{"formula": "Zn3Mn2Si4O14", "sg": "C2/c", "xc": "r²SCAN+U", "oxygen 2p occupation number per atom": 5.2, "occupied O 2p band center relative to the valence band maximum [eV]": -3.74}
{"formula": "CsMnTiBr6", "sg": "C2", "xc": "r²SCAN+U+rVV10", "Ti–Br nearest-neighbor distance [angstrom]": 2.59, "Mn–Br nearest-neighbor distance [angstrom]": 2.66, "Cs–Br nearest-neighbor distance [angstrom]": 3.56}
{"formula": "monoclinic Cu2O(SeO3)", "xc": "r²SCAN+U", "net magnetization [Bohr magnetons per atom]": 0.00, "observed": "Cu2O(SeO3) (P213): saturation moment per atom 0.1429 μB (single crystal, 2 K, SQUID magnetometry)"}
{"formula": "HfZr2IrCu2Al3", "sg": "Amm2", "xc": "r2SCAN", "magnitude of the Zr quadrupole coupling constant [MHz]": 20.6, "highest nuclear quadrupole resonance frequency of zirconium [MHz]": 6.17, "electric field gradient Vzz at Cu [×10²¹ V/m²]": -2.54, "electric field gradient asymmetry η at the copper nucleus": 0.35, "magnitude of the Cu quadrupole coupling constant [MHz]": 13.5, "highest nuclear quadrupole resonance frequency of copper [MHz]": 6.88}